Computed values

Compound & Method & Remark & Shear modulus (Hill average) [GPa] & Young's modulus (Hill average) [GPa] & Elastic constant C11 [GPa] & Elastic constant C12 [GPa] & Elastic constant C44 [GPa] & experiment \\
\hline
spinel Fe2MgO4 & MACE-MPA-0 (machine-learned potential) & not the ground state & 69.73 & 182.3 & 219.7 & 126.8 & 91.57 & Fe2MgO4 (alloy, Fd-3m): shear modulus 80.1 GPa (ultrasonics at 300 MPa) \\